Relaxed structures from a DFT study of K on Hf's site in HfSiO4 (I41/amd)

They can include metastable forms and reference structures, such as a clean host or a free molecule. Learned potentials proposed many of the starting structures, and made any amorphous part.

A periodic cell (Hf15KO64Si16, charge -3), relaxed in r2SCAN with forces of up to 0.30 eV/Å left:
96
Lattice="6.5812 -6.5812 5.9708 6.5812 6.5812 5.9708 -6.5812 -6.5812 5.9708" pbc="T T T"
O -1.239 -1.66 2.683
O 1.237 -1.649 2.685
Si -0.001 -1.649 3.731
Hf 3.295 1.651 3.731
O 3.279 -2.862 4.125
O 3.275 -0.428 4.123
O 0.003 -2.884 4.781
O -0.007 -0.411 4.778
Hf 0 -4.935 5.234
Si 3.204 -1.644 5.212
O -4.492 -4.946 5.62
O 4.495 -4.941 5.622
O 4.494 1.651 5.622
O -2.071 -4.924 5.653
O 2.072 -4.926 5.65
O 2.07 1.633 5.654
O 1.931 -1.645 6.207
O 4.285 -1.639 6.363
Si -3.298 -4.929 6.716
Si 3.298 -4.93 6.715
K 6.581 -1.652 6.717
Hf -0.002 -1.647 6.734
Si 3.298 1.638 6.716
Hf 6.583 4.934 6.703
O 6.591 -3.947 7.071
O 0.003 -3.726 7.119
O 6.574 0.643 7.075
O 6.573 -6.302 7.232
O 0 -6.149 7.15
O 6.586 3 7.221
O -3.3 -6.154 7.782
O 3.301 -6.154 7.782
O -3.292 -3.731 7.808
O 3.285 -3.734 7.81
O 3.286 0.443 7.812
O 3.301 2.863 7.783
Hf -3.295 -8.227 8.202
Hf 3.292 -8.227 8.203
Si 6.582 -5.027 8.223
Si 0 -4.926 8.217
Hf 3.354 -1.645 8.194
Si 6.581 1.73 8.221
O -1.227 -8.23 8.565
O 1.226 -8.227 8.565
O -1.225 -1.646 8.629
O 1.225 -1.646 8.627
O 5.246 -1.65 8.874
O 7.917 -1.647 8.876
O 7.798 -4.955 9.313
O -1.239 -4.88 9.255
O 1.238 -4.883 9.257
O 5.363 -4.947 9.309
O 5.365 1.663 9.31
O 7.798 1.657 9.31
Si -0.001 -8.227 9.66
Hf 3.285 -4.929 9.707
Si 0.001 -1.646 9.702
Si 6.581 -1.648 9.745
Hf 3.284 1.638 9.704
Hf 9.878 1.64 9.7
O 3.296 -9.446 10.097
O 3.317 -7.01 10.09
O 9.927 -2.885 10.149
O 3.238 -0.407 10.148
O 9.928 -0.408 10.149
O 3.234 -2.886 10.151
O 0.001 -9.563 10.53
O -0.004 -6.891 10.53
O -0.001 -2.871 10.776
O 6.582 -2.873 10.841
O 0 -0.423 10.778
O 6.58 -0.42 10.839
Hf 0.003 -11.456 11.212
Si 3.376 -8.225 11.181
Hf 0.002 -5 11.219
Hf 6.579 -4.94 11.201
Si 3.279 -1.645 11.187
Si 9.884 -1.646 11.188
O 2.087 -4.937 11.595
O 4.51 -4.947 11.624
O 4.648 -8.243 12.179
O 2.294 -8.199 12.33
O 2.08 -1.642 12.286
O 4.501 -1.645 12.255
O 8.661 -1.645 12.255
O 11.083 -1.647 12.287
Si 3.283 -4.943 12.689
Hf 6.58 -1.647 12.687
O 6.58 -6.149 13.088
O 6.582 -3.727 13.121
O 3.303 -6.136 13.786
O 3.278 -3.715 13.752
Hf 3.228 -8.223 14.159
Si 6.581 -4.95 14.188
O 5.344 -4.991 15.229
O 7.82 -4.993 15.226

A periodic cell (Hf15KO64Si16, charge -1), relaxed in r2SCAN with forces of up to 0.20 eV/Å left:
96
Lattice="6.5812 -6.5812 5.9708 6.5812 6.5812 5.9708 -6.5812 -6.5812 5.9708" pbc="T T T"
O -1.2 -1.742 2.618
O 1.243 -1.682 2.741
Si -0.038 -1.676 3.74
Hf 3.291 1.623 3.755
O 3.295 -2.844 4.134
O 3.231 -0.424 4.138
O -0.169 -2.876 4.834
O -0.167 -0.444 4.797
Hf -0.011 -4.946 5.229
Si 3.115 -1.638 5.225
O -4.479 -4.943 5.623
O 2.063 -4.854 5.636
O 4.498 -4.909 5.623
O 4.511 1.625 5.635
O -2.069 -4.918 5.657
O 2.078 1.628 5.664
O 1.795 -1.678 6.144
O 4.177 -1.575 6.389
Si -3.292 -4.911 6.728
Si 3.289 -4.888 6.702
Hf -0.1 -1.658 6.704
Si 3.306 1.628 6.729
Hf 6.626 4.92 6.723
K 6.421 -1.745 6.777
O 6.6 0.605 7.037
O 0.054 -6.152 7.135
O 6.692 -3.988 7.074
O 6.557 -6.326 7.249
O -0.088 -3.723 7.172
O 6.611 2.942 7.16
O 3.285 -6.137 7.723
O -3.274 -6.13 7.809
O -3.325 -3.695 7.817
O 3.282 -3.704 7.819
O 3.265 0.446 7.84
O 3.331 2.864 7.777
Hf 3.366 -8.216 8.114
Si 0.012 -4.955 8.231
Si 6.607 -5.046 8.239
Si 6.582 1.685 8.206
Hf -3.27 -8.21 8.253
Hf 3.334 -1.619 8.254
O 1.299 -8.33 8.504
O -1.219 -1.636 8.638
O 1.215 -1.646 8.594
O -1.143 -8.083 8.71
O 7.913 -1.663 8.8
O 5.24 -1.649 8.914
O 7.805 -5.015 9.347
O 1.246 -4.903 9.28
O 5.383 -4.895 9.304
O 5.362 1.633 9.291
O 7.787 1.682 9.308
O -1.172 -5.06 9.352
Si 0.149 -8.396 9.631
Hf 3.318 -4.87 9.681
Si 6.601 -1.656 9.742
Si 0.032 -1.643 9.694
Hf 3.277 1.639 9.707
Hf 9.876 1.676 9.706
O 3.512 -6.953 9.932
O 3.25 -9.414 10.078
O 9.971 -2.877 10.15
O 3.243 -2.856 10.183
O 3.244 -0.398 10.185
O 9.937 -0.409 10.151
O 0.014 -9.641 10.563
O 0.703 -7.12 10.684
O 0.022 -2.869 10.768
O 6.631 -2.874 10.844
O 0.035 -0.452 10.796
O 6.631 -0.427 10.828
Si 3.257 -8.106 11.005
Hf 0.012 -11.542 11.236
Hf 6.575 -4.944 11.211
Si 3.314 -1.628 11.236
Si 9.922 -1.643 11.197
Hf 0.046 -4.879 11.265
O 1.75 -7.67 11.608
O 2.111 -4.889 11.59
O 4.515 -4.948 11.629
O 8.694 -1.648 12.234
O 4.165 -8.201 12.326
O 2.116 -1.638 12.341
O 4.54 -1.634 12.314
O 11.133 -1.647 12.261
Si 3.295 -4.933 12.701
Hf 6.623 -1.649 12.67
O 6.545 -6.172 13.076
O 6.554 -3.729 13.144
O 3.214 -6.156 13.776
O 3.325 -3.714 13.78
Si 6.567 -4.978 14.19
Hf 3.282 -8.207 14.32
O 5.331 -5.043 15.232
O 7.81 -5.019 15.228

A periodic cell (Hf15KO64Si16, charge +1), relaxed in r2SCAN with forces of up to 0.38 eV/Å left:
96
Lattice="6.5812 -6.5812 5.9708 6.5812 6.5812 5.9708 -6.5812 -6.5812 5.9708" pbc="T T T"
O -0.008 -0.314 2.249
O -1.155 -2.309 2.66
O 1.16 -2.298 2.661
Si 0 -1.495 3.614
Hf 3.268 1.69 3.732
O 3.368 -2.834 4.125
O 3.167 -0.43 4.074
O -0.001 -2.753 4.81
O -0.002 -0.368 4.78
Si 3.246 -1.617 5.194
Hf 0 -4.883 5.286
O -4.495 -4.906 5.545
O 4.495 -4.903 5.547
O 4.535 1.622 5.611
O -2.079 -4.898 5.686
O 2.078 -4.901 5.685
O 2.099 1.659 5.656
O 2.019 -1.667 6.253
O 4.375 -1.506 6.329
Si -3.348 -4.899 6.704
Si 3.346 -4.901 6.704
Hf 0 -1.594 6.674
Si 3.329 1.649 6.715
Hf 6.582 4.794 6.662
O 6.583 -4.765 6.957
K 6.58 -2.391 7.014
O 6.585 2.72 7.003
O 0.002 -3.652 7.125
O -0.003 -6.103 7.167
O -3.392 -6.125 7.787
O 3.393 -6.128 7.785
O -3.377 -3.684 7.796
O 3.367 -3.686 7.797
O 3.332 0.468 7.827
O 3.294 2.884 7.766
Hf -3.283 -8.244 8.197
Hf 3.283 -8.244 8.193
Si -0.001 -4.861 8.19
Hf 3.335 -1.588 8.226
Si 6.58 -5.293 8.42
O -1.228 -8.177 8.592
O 1.23 -8.169 8.597
O -1.224 -1.546 8.617
O 1.224 -1.544 8.616
Si 6.577 2.717 8.642
O 5.257 -1.544 8.884
O 7.906 -1.542 8.885
O 1.226 -4.856 9.254
O -1.228 -4.847 9.252
O 5.369 -4.836 9.381
O 7.793 -4.843 9.381
O 5.394 1.826 9.36
O 7.766 1.831 9.359
Si -0.001 -8.336 9.617
Hf 3.314 -4.891 9.698
Si 0 -1.549 9.669
Hf 3.32 1.671 9.705
Hf 9.841 1.672 9.708
Si 6.581 -1.53 9.779
O 3.427 -7.012 10.041
O 3.212 -9.414 10.095
O 3.217 -2.843 10.155
O 9.946 -2.844 10.156
O 3.241 -0.383 10.152
O 9.925 -0.383 10.152
O -0.024 -6.879 10.526
O 0.004 -9.53 10.611
O 0.002 -2.799 10.723
O 6.583 -2.766 10.861
O -0.001 -0.429 10.877
O 6.58 -0.336 10.879
Hf -0.001 -11.517 10.967
Hf 0 -4.798 11.076
Si 3.337 -8.196 11.162
Hf 6.582 -4.826 11.242
Si 3.268 -1.609 11.205
Si 9.896 -1.61 11.206
O 2.052 -4.957 11.577
O 4.484 -4.92 11.627
O 0.018 -6.823 11.916
O 4.557 -8.256 12.227
O 2.205 -8.073 12.294
O 2.048 -1.61 12.308
O 4.481 -1.606 12.286
O 8.683 -1.605 12.287
O 11.116 -1.613 12.308
Si 3.254 -4.932 12.685
Hf 6.582 -1.573 12.669
O 6.579 -6.105 13.022
O 6.583 -3.656 13.117
O 3.284 -3.696 13.736
O 3.248 -6.11 13.799
Si 6.581 -4.923 14.119
Hf 3.248 -8.168 14.202
O 5.345 -4.977 15.162
O 7.815 -4.981 15.163

A periodic cell (Hf15KO64Si16, charge -2, atomic moments summing to 0.9 μB), relaxed in r2SCAN with forces of up to 0.15 eV/Å left:
96
Lattice="6.5812 -6.5812 5.9708 6.5812 6.5812 5.9708 -6.5812 -6.5812 5.9708" pbc="T T T"
O -1.23 -1.652 2.674
O 1.229 -1.644 2.673
Si 0 -1.647 3.732
Hf 3.295 1.65 3.729
O 3.272 -2.862 4.119
O 3.277 -0.429 4.119
O 0.004 -2.877 4.79
O -0.004 -0.418 4.791
Hf 0 -4.938 5.239
Si 3.208 -1.645 5.199
O -4.497 -4.946 5.622
O 2.074 -4.927 5.65
O 4.498 -4.938 5.623
O 4.498 1.649 5.622
O -2.073 -4.92 5.652
O 2.074 1.63 5.651
O 1.954 -1.642 6.223
O 4.291 -1.648 6.358
Si -3.3 -4.928 6.717
Si 3.299 -4.928 6.716
Hf 0 -1.646 6.729
K 6.582 -1.65 6.718
Si 3.299 1.636 6.717
Hf 6.582 4.936 6.705
O -0.003 -6.148 7.149
O 6.588 -3.939 7.077
O 0.005 -3.722 7.121
O 6.58 0.643 7.077
O 6.576 -6.275 7.213
O 6.583 2.981 7.212
O -3.299 -6.153 7.783
O 3.305 -6.153 7.782
O -3.294 -3.727 7.809
O 3.284 -3.73 7.812
O 3.289 0.437 7.811
O 3.304 2.861 7.784
Hf -3.291 -8.227 8.194
Hf 3.29 -8.227 8.197
Si 6.582 -5.021 8.237
Si 0 -4.925 8.214
Hf 3.338 -1.646 8.211
Si 6.582 1.726 8.235
O -1.227 -8.233 8.567
O 1.226 -8.223 8.565
O -1.222 -1.649 8.626
O 1.221 -1.646 8.627
O 5.253 -1.648 8.862
O 7.908 -1.645 8.863
O 5.364 -4.951 9.314
O 7.798 -4.957 9.317
O -1.235 -4.881 9.26
O 1.234 -4.889 9.261
O 5.364 1.66 9.314
O 7.798 1.658 9.315
Si 0 -8.228 9.654
Hf 3.286 -4.931 9.704
Si -0.001 -1.647 9.703
Hf 3.284 1.639 9.704
Hf 9.878 1.64 9.701
Si 6.58 -1.647 9.751
O 3.298 -9.446 10.091
O 3.314 -7.009 10.088
O 3.237 -2.881 10.144
O 9.923 -2.881 10.144
O 3.242 -0.412 10.143
O 9.925 -0.413 10.144
O 0.006 -9.555 10.544
O -0.007 -6.9 10.542
O 0 -2.869 10.78
O 6.582 -2.874 10.839
O -0.003 -0.425 10.779
O 6.58 -0.421 10.839
Hf 0.002 -11.47 11.194
Si 3.372 -8.226 11.168
Hf 0.002 -4.987 11.195
Hf 6.58 -4.937 11.21
Si 3.278 -1.646 11.191
Si 9.884 -1.647 11.192
O 2.084 -4.937 11.594
O 4.508 -4.948 11.623
O 4.627 -8.24 12.191
O 2.29 -8.205 12.328
O 2.075 -1.643 12.283
O 4.5 -1.647 12.257
O 8.662 -1.645 12.257
O 11.087 -1.648 12.285
Si 3.282 -4.945 12.689
Hf 6.58 -1.648 12.687
O 6.578 -6.154 13.092
O 6.585 -3.728 13.119
O 3.3 -6.143 13.785
O 3.273 -3.718 13.753
Hf 3.241 -8.225 14.181
Si 6.581 -4.95 14.185
O 5.348 -4.984 15.233
O 7.815 -4.991 15.231

A periodic cell (Hf15KO64Si16, atomic moments summing to 0.9 μB), relaxed in r2SCAN with forces of up to 0.43 eV/Å left:
96
Lattice="6.5812 -6.5812 5.9708 6.5812 6.5812 5.9708 -6.5812 -6.5812 5.9708" pbc="T T T"
O -0.006 -0.32 2.252
O -1.154 -2.305 2.647
O 1.16 -2.296 2.647
Si 0.001 -1.514 3.621
Hf 3.269 1.694 3.733
O 3.354 -2.83 4.131
O 3.163 -0.429 4.079
O 0 -2.778 4.784
O -0.001 -0.373 4.772
Si 3.243 -1.613 5.217
Hf 0 -4.88 5.279
O -4.494 -4.9 5.548
O 4.495 -4.898 5.549
O 4.54 1.621 5.615
O -2.079 -4.906 5.686
O 2.078 -4.908 5.685
O 2.102 1.665 5.655
O 2.002 -1.649 6.256
O 4.393 -1.513 6.321
Si -3.346 -4.904 6.704
Si 3.345 -4.905 6.703
Hf 0.001 -1.597 6.675
Si 3.33 1.656 6.715
Hf 6.581 4.8 6.663
O 6.583 -4.787 6.958
K 6.581 -2.418 7.011
O 6.583 2.723 7.003
O 0.002 -3.659 7.12
O -0.002 -6.106 7.162
O -3.396 -6.129 7.786
O 3.396 -6.13 7.785
O -3.369 -3.696 7.799
O 3.364 -3.696 7.799
O 3.337 0.48 7.826
O 3.291 2.891 7.765
Hf -3.283 -8.241 8.208
Hf 3.284 -8.242 8.205
Si 0 -4.866 8.185
Hf 3.355 -1.584 8.187
Si 6.58 -5.303 8.424
O -1.227 -8.162 8.604
O 1.229 -8.156 8.608
O -1.228 -1.545 8.616
O 1.227 -1.543 8.616
Si 6.577 2.719 8.648
O 5.251 -1.556 8.882
O 7.911 -1.555 8.881
O -1.224 -4.856 9.253
O 1.222 -4.863 9.255
O 7.767 1.822 9.348
O 5.371 -4.841 9.383
O 7.791 -4.846 9.383
O 5.391 1.819 9.35
Si -0.001 -8.334 9.627
Hf 3.312 -4.887 9.7
Si 0 -1.542 9.657
Hf 3.324 1.669 9.708
Hf 9.837 1.669 9.711
Si 6.581 -1.535 9.759
O 3.426 -7.011 10.048
O 3.228 -9.41 10.101
O 3.211 -2.85 10.163
O 9.952 -2.851 10.164
O 3.234 -0.375 10.157
O 9.93 -0.376 10.156
O 0.003 -9.538 10.605
O -0.021 -6.878 10.569
O 0.001 -2.791 10.721
O 6.582 -2.767 10.861
O -0.001 -0.425 10.873
O 6.581 -0.342 10.873
Hf -0.001 -11.517 10.966
Hf -0.001 -4.774 11.069
Si 3.341 -8.194 11.187
Hf 6.582 -4.828 11.245
Si 3.267 -1.606 11.198
Si 9.897 -1.607 11.198
O 2.044 -4.957 11.581
O 4.48 -4.914 11.625
O 0.016 -6.802 11.95
O 4.576 -8.233 12.23
O 2.187 -8.089 12.288
O 2.047 -1.61 12.307
O 4.477 -1.604 12.289
O 8.686 -1.604 12.289
O 11.117 -1.611 12.307
Si 3.251 -4.925 12.685
Hf 6.582 -1.57 12.661
O 6.58 -6.096 13.018
O 6.583 -3.652 13.12
O 3.288 -3.69 13.736
O 3.241 -6.1 13.797
Si 6.581 -4.922 14.119
Hf 3.227 -8.166 14.163
O 5.346 -4.976 15.162
O 7.815 -4.978 15.163

A periodic cell (Hf15KO64Si16, atomic moments summing to 0.9 μB), relaxed in r2SCAN with forces of up to 0.29 eV/Å left:
96
Lattice="6.5812 -6.5812 5.9708 6.5812 6.5812 5.9708 -6.5812 -6.5812 5.9708" pbc="T T T"
O -1.185 -1.72 2.602
O 1.242 -1.674 2.73
Si -0.029 -1.668 3.741
Hf 3.295 1.625 3.756
O 3.302 -2.843 4.136
O 3.231 -0.422 4.135
O -0.17 -2.876 4.822
O -0.169 -0.437 4.792
Hf -0.009 -4.95 5.237
Si 3.114 -1.635 5.219
O -4.496 -4.943 5.627
O 2.069 -4.853 5.635
O 4.511 -4.901 5.628
O 4.52 1.618 5.64
O -2.078 -4.913 5.653
O 2.083 1.631 5.667
O 1.789 -1.688 6.132
O 4.171 -1.552 6.393
Si -3.298 -4.909 6.728
Si 3.294 -4.883 6.703
Hf -0.112 -1.659 6.7
Si 3.31 1.629 6.731
Hf 6.632 4.904 6.726
K 6.414 -1.766 6.788
O 6.612 0.593 7.041
O 0.053 -6.153 7.133
O 6.726 -4.011 7.074
O 6.555 -6.294 7.242
O -0.09 -3.723 7.165
O 6.608 2.917 7.162
O 3.293 -6.131 7.725
O -3.278 -6.128 7.809
O -3.334 -3.693 7.816
O 3.288 -3.696 7.819
O 3.261 0.446 7.844
O 3.342 2.866 7.779
Hf 3.356 -8.211 8.113
Si 0.01 -4.954 8.223
Si 6.581 1.673 8.223
Hf -3.261 -8.208 8.25
Si 6.607 -5.05 8.277
Hf 3.324 -1.617 8.266
O 1.299 -8.33 8.507
O 1.213 -1.651 8.592
O -1.219 -1.641 8.638
O -1.142 -8.085 8.711
O 7.907 -1.667 8.795
O 5.241 -1.652 8.918
O -1.17 -5.057 9.349
O 1.241 -4.9 9.278
O 5.374 -4.879 9.307
O 5.359 1.621 9.295
O 7.788 1.677 9.314
O 7.808 -5.016 9.361
Si 0.15 -8.396 9.631
Hf 3.308 -4.872 9.683
Si 0.03 -1.651 9.691
Si 6.605 -1.656 9.749
Hf 3.281 1.647 9.707
Hf 9.871 1.675 9.704
O 3.511 -6.951 9.932
O 3.255 -9.411 10.077
O 3.239 -2.852 10.183
O 9.973 -2.877 10.151
O 3.241 -0.397 10.187
O 9.941 -0.407 10.152
O 0.016 -9.639 10.57
O 0.696 -7.126 10.693
O 0.024 -2.872 10.774
O 6.631 -2.875 10.847
O 0.037 -0.46 10.796
O 6.631 -0.425 10.83
Si 3.258 -8.104 11.006
Hf 0.002 -11.556 11.166
Hf 0.041 -4.885 11.234
Hf 6.576 -4.938 11.225
Si 3.314 -1.626 11.242
Si 9.925 -1.642 11.198
O 1.744 -7.674 11.609
O 2.1 -4.89 11.592
O 4.509 -4.946 11.626
O 8.699 -1.645 12.237
O 4.168 -8.199 12.327
O 2.111 -1.637 12.341
O 4.54 -1.632 12.316
O 11.14 -1.643 12.261
Si 3.291 -4.932 12.701
Hf 6.624 -1.648 12.671
O 6.545 -6.176 13.075
O 6.553 -3.729 13.143
O 3.213 -6.155 13.777
O 3.323 -3.713 13.782
Si 6.566 -4.98 14.181
Hf 3.28 -8.205 14.321
O 5.336 -5.048 15.231
O 7.807 -5.021 15.225

A periodic cell (Hf15KO64Si16, charge +1), relaxed in r2SCAN with forces of up to 0.23 eV/Å left:
96
Lattice="6.5812 -6.5812 5.9708 6.5812 6.5812 5.9708 -6.5812 -6.5812 5.9708" pbc="T T T"
O -1.157 -1.574 2.599
O 1.246 -1.544 2.686
Si 0.001 -1.65 3.732
Hf 3.288 1.632 3.753
O 3.251 -2.835 4.133
O 3.251 -0.423 4.166
O -0.111 -2.894 4.78
O -0.074 -0.493 4.867
Hf -0.036 -4.983 5.181
Si 3.147 -1.645 5.244
O -4.548 -4.884 5.643
O -2.11 -4.948 5.625
O 2.051 -4.913 5.612
O 4.504 -4.843 5.625
O 4.518 1.639 5.616
O 2.081 1.595 5.669
O 1.865 -1.699 6.252
O 4.212 -1.646 6.419
Si -3.323 -4.906 6.719
Si 3.273 -4.907 6.691
Hf -0.097 -1.71 6.691
K 6.464 -1.535 6.718
Si 3.319 1.616 6.718
Hf 6.646 5.031 6.746
O 6.596 0.722 7.018
O 0.036 -6.196 7.082
O 6.561 -5.884 7.096
O -0.099 -3.767 7.118
O 6.625 3.067 7.184
O 3.292 -6.149 7.715
O -3.278 -6.121 7.809
O -3.341 -3.681 7.797
O 3.221 -3.742 7.83
O 6.058 -3.461 7.809
O 3.291 0.421 7.822
O 3.343 2.854 7.768
Hf 3.373 -8.209 8.11
Si -0.013 -4.994 8.189
Hf 3.18 -1.675 8.177
Si 6.581 1.786 8.193
Hf -3.248 -8.194 8.254
Si 6.483 -4.962 8.409
O 1.308 -8.401 8.495
O -1.205 -1.669 8.629
O 1.191 -1.676 8.602
O -1.121 -8.117 8.738
O 7.972 -1.685 8.747
O 5.478 -2.45 8.757
O -1.191 -5.056 9.321
O 7.781 -4.968 9.349
O 1.207 -4.917 9.258
O 5.355 1.68 9.269
O 7.769 1.688 9.306
O 5.328 -5.141 9.486
Si 0.185 -8.411 9.651
Hf 3.262 -4.904 9.703
Si 0.013 -1.661 9.702
Hf 3.298 1.644 9.684
Hf 9.834 1.683 9.702
Si 6.764 -1.834 9.755
O 3.494 -6.973 9.916
O 3.307 -9.427 10.061
O 3.278 -2.849 10.142
O 3.402 -0.454 10.088
O 9.974 -0.4 10.138
O 9.982 -2.868 10.15
O 0.791 -7.118 10.649
O 0.044 -9.617 10.66
O 6.467 -0.528 10.668
O 0.023 -2.838 10.803
O 0.023 -0.444 10.776
O 6.762 -2.957 10.911
Si 3.305 -8.125 10.995
Hf -0.029 -11.571 11.084
Hf 0.032 -4.83 11.228
Si 3.348 -1.633 11.218
Si 9.945 -1.627 11.194
Hf 6.565 -5.021 11.296
O 1.811 -7.679 11.599
O 2.098 -4.859 11.574
O 4.506 -4.94 11.693
O 8.699 -1.608 12.216
O 4.227 -8.207 12.308
O 4.549 -1.682 12.325
O 2.12 -1.555 12.287
O 11.157 -1.608 12.266
Si 3.262 -4.919 12.714
Hf 6.63 -1.698 12.688
O 6.546 -6.223 13.112
O 6.545 -3.765 13.162
O 3.194 -6.15 13.78
O 3.268 -3.698 13.795
Si 6.562 -5.011 14.185
Hf 3.342 -8.197 14.295
O 5.335 -5.04 15.241
O 7.801 -5.047 15.23

A periodic cell (Hf15KO64Si16, charge +1), relaxed in r2SCAN with forces of up to 0.28 eV/Å left:
96
Lattice="6.5812 -6.5812 5.9708 6.5812 6.5812 5.9708 -6.5812 -6.5812 5.9708" pbc="T T T"
O -1.194 -1.716 2.62
O 1.277 -1.597 2.792
Si -0.036 -1.64 3.749
Hf 3.322 1.599 3.78
O 3.186 -2.924 4.099
O 3.444 -0.503 4.324
O -0.113 -2.85 4.844
O -0.201 -0.424 4.816
Hf -0.016 -4.948 5.218
Si 2.992 -1.776 5.2
O 4.527 -4.998 5.547
O 2.064 -4.935 5.592
O 4.534 1.679 5.637
O -4.464 -4.95 5.659
O -2.066 -4.945 5.675
O 2.105 1.616 5.664
O 1.819 -1.542 6.232
O 4.056 -2.355 6.483
Si 3.319 -4.946 6.573
Hf -0.157 -1.635 6.711
K 6.277 -1.648 6.719
Si 3.331 1.657 6.723
Hf 6.62 4.964 6.732
Si -3.275 -4.953 6.767
O 6.578 0.647 7.027
O 0.08 -6.14 7.138
O 6.67 -3.918 7.075
O 6.564 -6.274 7.245
O -0.061 -3.705 7.158
O 6.632 2.986 7.176
O 3.371 -3.385 7.329
O 3.317 -5.922 7.822
O 3.365 0.418 7.782
O 3.331 2.87 7.793
O -3.253 -6.173 7.863
O -3.297 -3.743 7.858
Hf 3.366 -8.224 8.12
Hf -3.249 -8.251 8.24
Si 6.614 -4.992 8.238
Si 0.061 -4.931 8.226
Si 6.579 1.718 8.206
Hf 3.228 -1.488 8.413
O 1.315 -8.312 8.503
O -1.25 -1.631 8.634
O 1.178 -1.633 8.629
O -1.141 -8.114 8.671
O 7.858 -1.674 8.741
O 5.184 -1.623 8.898
O 1.332 -4.797 9.234
O 5.373 -4.827 9.3
O 5.355 1.666 9.298
O 7.785 1.673 9.295
O -1.107 -5.064 9.37
O 7.817 -5.023 9.355
Si 0.15 -8.386 9.61
Hf 9.881 1.598 9.636
Si -0.024 -1.62 9.713
Si 6.567 -1.649 9.715
Hf 3.354 -4.945 9.806
Hf 3.296 1.68 9.751
O 3.498 -6.987 9.944
O 3.239 -9.425 10.084
O 3.217 -2.859 10.13
O 9.911 -0.448 10.122
O 9.946 -2.902 10.167
O 3.199 -0.399 10.214
O -0.003 -9.619 10.558
O 0.695 -7.096 10.66
O 6.626 -2.86 10.827
O -0.011 -2.839 10.789
O 0.022 -0.427 10.805
O 6.606 -0.424 10.811
Si 3.217 -8.131 11.026
Hf 0.047 -11.518 11.241
Hf 6.608 -4.927 11.215
Si 3.295 -1.66 11.248
Si 9.914 -1.653 11.197
Hf 0.053 -4.836 11.269
O 1.703 -7.687 11.605
O 4.524 -4.975 11.636
O 2.126 -4.914 11.593
O 4.135 -8.234 12.336
O 4.532 -1.666 12.296
O 8.707 -1.599 12.257
O 11.116 -1.601 12.276
O 2.111 -1.671 12.355
Si 3.305 -4.965 12.71
Hf 6.625 -1.635 12.655
O 6.566 -6.163 13.081
O 6.6 -3.723 13.123
O 3.211 -6.189 13.767
O 3.338 -3.737 13.762
Si 6.597 -4.963 14.184
Hf 3.234 -8.256 14.32
O 5.348 -5.026 15.201
O 7.848 -5.015 15.224
